At the GGA-PBEsol level, the (010) surface of orthorhombic PtSi (Pnma) (3.6 Å film) (remark: doubtful) shows an average DOS within approximately ±0.4 eV of the Fermi level of 0.532 states/eV per atom. According to GGA-PBEsol, the eta-Sn4Au(001) surface (No. 68) (thickness t = 9.8 Å) has an avg. NN distance r_NN of 2.775 Å, a film thickness (nucleus to nucleus) of 8.723 Å and a separation of the closest pair of atoms of 2.726 Å. According to GGA-PBEsol, MgMn2O4 (I41/a) (remark: not the ground state) has a maximum local spin moment of 3.622 Bohr magnetons. According to DFT-LDA, the CoFe3(100) surface (No. 51) (thickness t = 5.9 Å) has a magnetic moment per atom of 2.4 μB per atom. According to vdW-DF2, Si5C3Ge2 (No. 160) (remark: doubtful: it includes the strain energy of another functional's geometry) has an E_f of 0.4 eV atom⁻¹. At the GGA-PBEsol level, the TiZrSi4(010) surface (No. 38) (thickness t = 9.0 Å) shows a theoretical bandgap energy of 0.0 eV. According to r2SCAN+rVV10, GeBiSbTe4 (R3m) has a conduction-band effective mass of 0.11 m_e. According to GGA-PBEsol, a N_C center (site 2 of 2) in 4H-SiC (1-in-16 replacement) has an a of 3.075 Å, a unit-cell parameter c of 10.06 Å, an average distance from the dopant site to its 4 nearest neighbors of 1.918 Å and a relative change in volume per atom of -0.531 %. At the r2SCAN+rVV10 level, the GaIn3N3As(11-20) surface (No. 156) (thickness t = 8.9 Å) (remark: doubtful: it includes the strain energy of another functional's geometry) shows a surface energy per unit area of 0.7 J m-2. According to HSE06@PBE, an ultrathin sheet of 1T-SnSSe (3 ML) has a theoretical bandgap energy of 1.3 eV. As measured, SnSSe (alloy, P-3m1) has a band gap of 1.59 eV (nanostructure, diffuse reflectance). According to GGA-PBE, chalcopyrite InCuSe2 (No. 122) has an a of 5.869 Å and a unit-cell parameter c of 11.81 Å. In experiments on it, a = 5.781, c = 11.642 Å. At the SCAN level, an ultrathin sheet of t-SnBaF4 (2 ML) shows an IP of 5.9 eV.